Computed values

formula, symmetry, lab value, theory, spin moment per Ru atom [μB]
B2 RuGa, -, -, PBE, 0.00
barium ruthenium oxide Ba4Ru3O10, "Cmce, #64", "ordered moment 1 μB (for Ru, neutron powder diffraction)", r2SCAN+D4, 1.07